crystal; space group; system; experiment; theory; remark; result
sodium metaphosphate; R3m, No. 160; -; NaPO3 (amorphous): density = 2.476 g/cm³; rev-vdW-DF2; -; "density ρ 2.337 g/cm3; mean NN distance 1.659 Å; lattice parameter along the a axis 5.564 Å; c-axis length 8.108 Å; ⟨dNN⟩ (Na site, 3-fold coordination) 2.329 Å"
As2Nb3P2Ta; Pmm2, No. 25; -; -; DFT-LDA; -; V/N 16 Å^3/atom
diamond cubic silicon; -; -; Poisson's ratio = 0.22 (diamond, single crystal), Vickers hardness = 11.7 GPa (175 g load), longitudinal speed of sound = 8.43 km/s (approximate), transverse speed of sound = 5.33 km/s, Debye temperature = 647 K (diamond, 0 K); r2SCAN meta-GGA; -; "isotropic Poisson ratio (VRH) 0.214; Vickers hardness (empirical model) 10.48 GPa; longitudinal wave speed cL in a polycrystal 9.067 km/s; transverse elastic wave velocity in the polycrystal 5.472 km/s; elastic-constant Debye temperature TD 662.2 K"
Mn3GaN; Pm-3m; +1.5% biaxial strain in the (001) plane; -; MACE-MPA-0 (machine-learned potential); -; "strain energy per atom 3.741 meV per atom; average in-plane normal stress (+ tensile, − compressive) 3.543 GPa"
Cs2I9RbSn3; P-3m1, No. 164; -; -; HSE06@PBE; -; calculated band-gap energy 0.8 eV
zinc blende gallium nitride; -; -; GaN (P63mc): volume = 11.52 Å³/atom (diffraction); PBE+D3(BJ); -; V/N 12 Å^3/atom
hcp osmium; -; -; -; PET-OMAD-S (machine-learned potential); without LO-TO splitting; highest optical phonon frequency at Γ 225 cm^-1
Pb2Pd; I4/mcm, No. 140; under an applied pressure of 0.5 GPa; Pb2Pd (CuAl2 type, I4/mcm) at ambient pressure: a = 6.849, c = 5.833 Å (X-ray diffraction); DFT (PBEsol); -; "lattice parameter along the a axis 6.863 Å; c-axis length 5.805 Å; density ρ 12.65 g/cm3; mean NN distance 2.936 Å; shortest bond length from Pb to its first coordination sphere 2.952 Å; maximum first-shell Pb–neighbour separation r_max 3.660 Å"
Co2RhRu; P3m1, No. 156; (0001) plane strained biaxially by -0.75%; -; PW91; -; "electronic density of states near the Fermi level (within about 0.2 eV) 1.046 states/eV per atom; mean carrier speed at the Fermi energy 3.694 10⁵ m/s; degree of spin polarisation around EF -7.40 %; max. atomic spin moment ms 1.683 Bohr magnetons"
BiFeO3; R3m; -; BiFeO3 (R3c): ordered moment = 3.9 μB (for Fe, give or take 0.2, including the spin that spreads onto neighbouring oxygen, at 5 K, by inelastic neutron scattering, on a single crystal); revPBE; -; "electronic density of states near the Fermi level (within about 0.2 eV) 0.504 states/eV per atom; degree of spin polarisation around EF -56.99 %; max. atomic spin moment ms 2.966 Bohr magnetons"
orthorhombic zinc monoantimonide; -; -; -; r2SCAN meta-GGA; -; lowest ω_opt(Γ) (< 0 if imaginary) 41.96 cm^-1
CdMg3O6Zn2; P3m1, No. 156; -; -; MACE-MPA-0+D3(BJ) (machine-learned potential); -; formation energy from the elements -2.1 eV/atom
Cd2KLaO4; P4/mmm, No. 123; uniaxial strain ∥ [100]: -0.5%; -; PBE+D3; -; electronic density of states near the Fermi level (within about 0.2 eV) 0.090 states/eV per atom
indium bismuthide; P4/nmm, No. 129; -; volume = 29.88 Å³/atom (diffraction); PBE+D3; -; V/N 31 Å^3/atom
SSeW; -; atomically thin sheet, biaxial in-plane strain ε = +3%; -; Stillinger-Weber (force field); without LO-TO splitting; highest optical phonon frequency at Γ 483 cm^-1
PtPdSnSi; Pmc21; on the lattice of PtPdGeSi; -; DFT (PBEsol); -; electronic density of states near the Fermi level (within about 0.2 eV) 0.204 states/eV per atom
CGe3Si2; Cm, No. 8; under +4.5% shear between [001] and [010]; -; PBE+rVV10L; doubtful: the cells may differ in a second way, such as a distortion that only some of them made, so their differences needn't come from the stated change; electronic density of states near the Fermi level (within about 0.4 eV) 0.102 states/eV per atom
CoCu; Pm-3m, No. 221; -; -; r2SCAN meta-GGA; doubtful: it includes the strain energy of another functional's geometry; formation energy from the elements 0.3 eV/atom
AgH8Li3N4; I-4, No. 82; +3% biaxial strain in (001), no Poisson relaxation; -; AM05; -; CBM effective mass 0.50 m₀
bismuth arsenide; R3m, No. 160; at the lattice parameters of SbAs; -; DFT-LDA; -; electronic density of states near the Fermi level (within about 0.2 eV) 0.059 states/eV per atom
Cu4HN; P-43m, No. 215; -; -; PBE+D3; -; lowest ω_opt(Γ) (< 0 if imaginary) 47.32 cm^-1
Ge2Se3Sn4Te3; P2/m, No. 10; -; -; r2SCAN meta-GGA; -; "shortest bond length from Te to its first coordination sphere 2.939 Å; maximum first-shell Te–neighbour separation r_max 3.088 Å"
AlB4NSb4; R3m, No. 160; -; -; DFT (PBEsol); without LO-TO splitting; highest optical phonon frequency at Γ 839 cm^-1
HgMnSSe; P3m1, No. 156; at the lattice parameters of HgZnSSe; -; WC; -; max. atomic spin moment ms 4.448 Bohr magnetons
HgS2Zn; P3m1, No. 156; (0001) plane strained biaxially by -1.6%; -; PET-OMAD-S+D3(BJ) (machine-learned potential); -; "strain energy per atom 3.653 meV per atom; average in-plane normal stress (+ tensile, − compressive) -1.725 GPa"
tetragonal germanium dioxide; -; uniaxial strain ∥ [100]: +0.8%; -; DFT (PBE); -; CBM effective mass 0.21 m₀
Se7Ta2TeW2; P1, No. 1; [001] axis strained by +2.4%, remaining dimensions unchanged; -; PBE+D3(BJ); doubtful: it relaxed to a cell whose proportions differ from the given one's by over 8%; "electronic density of states near the Fermi level (within about 0.4 eV) 0.495 states/eV per atom; strain energy per atom 5.472 meV per atom; uniaxial stress (tension positive) 3.511 GPa"
antifluorite Rb2S; Fm-3m; -; -; B3PW91; -; calculated lowest direct band-gap energy E_dir 3.938 eV
BaGeO2S; P4/mmm; -; -; MACE-MPA-0 (machine-learned potential); -; lowest ω_opt(Γ) (< 0 if imaginary) -295.8 cm^-1
Cd2PtZn; P4/mmm; -3.6% biaxial strain in the (001) plane; -; DFT (PBE); -; electronic density of states near the Fermi level (within about 0.2 eV) 0.350 states/eV per atom
R8 germanium; R-3, No. 148; -; -; DFT (PBEsol); -; electronic density of states near the Fermi level (within about 0.2 eV) 0.133 states/eV per atom
Mo2S3Se; -; atomically thin sheet, biaxial in-plane strain ε = +0.5%; -; Stillinger-Weber (force field); -; "strain energy per atom 0.590 meV per atom; mean normal membrane stress (tension positive) 0.638 N/m"